At the GGA-PBEsol level, a film, in (010) orientation, of Mg₂CuNiGe₂ (thickness ≈ 12 Å, indexed as {001} in the underlying tetragonal cell, In substituted for the outermost Mg) (remark: doubtful) shows a density of states within about 0.2 eV of the Fermi level of 0.566 states/eV per atom. According to MS1, SrRuGa (space group P4/nmm) has a density of states within about 0.2 eV of the Fermi level of 0.563 states/eV per atom. At the HSE level, a Cl atom occupying a Se lattice site in In₂GaTe₂Se (space group C2) (on 1 of 5 sublattice sites) shows a density of states within about 0.4 eV of the Fermi level of 0.279 states/eV per atom. According to GGA-PBEsol, CrCoP (space group Pnma) has a lattice constant a of 5.618 Å, a lattice constant b of 3.485 Å, a lattice constant c of 6.561 Å, a density of 7.338 g/cm³, a mean distance to the nearest neighbour of 2.218 Å and a shortest distance between two atoms of 2.160 Å. As measured, CrCoP (Pnma) has a = 5.765, b = 3.552, c = 6.682 Å (cell quoted from ICSD 622489, on the paper's own axes). At the HISS level, ScBiO₃(001) (space group P2₁/c) (3.8 Å slab) (remark: doubtful: it includes the strain energy of another functional's geometry) shows a surface energy of 0.43 J/m2. At the r²SCANh level, BaAgCrTe₃ (space group P2₁/m) (remark: doubtful) shows a theoretical widest gap near the Fermi level of 0.567 eV and a theoretical gap between filled and empty levels of 0.567 eV. According to HISS, the (110) surface of Sc2RuCo (space group P4/mmm) (4.4 Å film) (remark: doubtful) has a work function of 3.30 eV. At the HSE level, a film, in (112̄0) orientation, of ScTlGeCl₆ (≈10-Å-thick layer with the outermost Cl substituted by Br, indices in the ordered crystal's lattice basis) shows a theoretical band gap of 4.11 eV. At the PBEsol+SOC level, a neutral Nb vacancy in Sr₂Nb₂O₇ (space group C2/m) (cell size N_atoms = 33) (remark: doubtful: the run may have ended in a false, metastable or unconverged electronic or spin state) shows a net spin moment of the cell of 1 μB, a largest spin moment on one atom of 0.611 μB and a largest orbital moment on one atom, in size of 0.010 μB. According to GGA-PBEsol, the (11-20) surface of TlPtAsO6 (space group P312) (10.2 Å film) has an electron affinity of 6.70 eV. At the GGA-PBEsol level, a neutral Co-on-Fe antisite (site 2 of 4) in CoFe (space group P4mm) (32-atom cell, Co-rich) shows a defect formation energy of 0.33 eV. According to r²SCAN+rVV10, Ir₈Co(100) (space group I4/mmm) (8.0 Å slab) has a net moment of 0.24 μB/atom. At the HSE level, Sb substituting for Se in NaSe (space group P63/mmc) (1 in 16) (remark: doubtful: it includes the strain energy of another functional's geometry) shows a substitution energy of 1.95 eV. At the r²SCAN level, a neutral N vacancy (site 1 of 6) in TiTa3W2N6 (space group P3m1) (48-atom cell) shows a density of states within about 0.4 eV of the Fermi level of 0.333 states/eV per atom, a spin polarisation near the Fermi level of -11.24 %, a net spin moment of the cell of 1.363 μB and a largest spin moment on one atom of 0.218 μB. According to PET-OMAD-S+D3(BJ) (machine-learned potential), Cs₂PdHgCl₆(100) (space group I4/mmm) (11.1 Å slab) has a surface energy of 0.35 J/m2. According to r²SCAN, Mg₂Ag₃Cd₃ (space group P6̄m2) (remark: doubtful) has a density of states within about 0.4 eV of the Fermi level of 0.272 states/eV per atom. At the r²SCAN level, LaCe₂Fe₃Ge₉ (space group Fmm2) (remark: doubtful: the average over energy may be far from the value at the Fermi level itself, and can even change the other way) shows a density of states within about 0.4 eV of the Fermi level of 1.125 states/eV per atom. According to r²SCAN+SOC, a neutral Sc antisite on the Pt site (next to 12 Pt) in ScPt₇ (space group Fm3̄m) (cell size N_atoms = 32) has a density of states within about 0.4 eV of the Fermi level of 0.872 states/eV per atom. At the GGA-PBEsol level, a neutral Mg vacancy in Mg₂Zr₂Ti (space group I4/mmm) (65-atom supercell, elemental reference states) shows a defect formation energy of 1.37 eV. At the vdW-DF2 level, a Ni atom occupying a Cu lattice site (12-fold site) in Hf₃Cu₄Si₂ (space group P6̄2m) (on 1 of 12 sublattice sites) shows a density of states within about 0.4 eV of the Fermi level of 0.365 states/eV per atom. At the GAM level, TlNi₃O₆(100) (space group C2/m) (9.4 Å slab) shows a density of states within about 0.2 eV of the Fermi level of 0.297 states/eV per atom, a spin polarisation near the Fermi level of -84.98 % and a largest spin moment on one atom of 0.795 μB. According to r²SCAN+SOC, Li substituting for Au in YAuSi (space group P31m) (1 in 9) has a density of states within about 0.4 eV of the Fermi level of 0.180 states/eV per atom. At the MACE-MPA-0 (machine-learned potential) level, a Cd atom occupying an Ag lattice site in Ba₄Ag₂Ga (space group R3̄m) (on 1 of 8 sublattice sites) shows a substitution energy of -0.12 eV. According to r²SCAN, a 2D sheet of CuB₂C₈N₈ has an energy of formation of 0.31 eV/atom. According to BLYP, ZrNiCu₄ (space group F4̄3m) has a density of states within about 0.4 eV of the Fermi level of 0.472 states/eV per atom. At the HSE12s level, Ba₂SrAl₂As₄ (space group C2/m) shows a theoretical smallest direct gap of 0.833 eV. At the r²SCAN level, IrCo₃Ni₂(112̄0) (space group P3m1) (3.8 Å slab) shows a work function of 4.50 eV. At the HSE06+D3(BJ) level, an As atom occupying a S lattice site (site 2 of 5) in ordered NbWS₂.₅Se₁.₅ (space group Pm) (on 1 of 10 sublattice sites) shows a density of states within about 0.4 eV of the Fermi level of 0.353 states/eV per atom. At the MACE-MPA-0 (machine-learned potential) level, InCrO₃ (space group Pnma) (remark: not the ground state) shows a volume of 11.1 Å³/atom. According to r²SCAN, the (11-20) surface of InGa4As2Sb3 (space group R3m) (6.4 Å film) has a surface energy of 0.59 J/m2. According to r²SCAN, Co2Ni5Ir (space group I4/mmm) has a density of 11.11 g/cm³, a mean distance to the nearest neighbour of 2.491 Å, a lattice constant a of 4.982 Å, a lattice constant c of 7.268 Å, a mean distance from Ir to its 12 nearest neighbours of 2.517 Å and a mean distance from Ni to its 12 nearest neighbours of 2.517 Å. At the r²SCAN level, RbTeS₂ (space group P1) (remark: doubtful) shows a hole mass (harmonic mean over directions) of 0.922 m_e.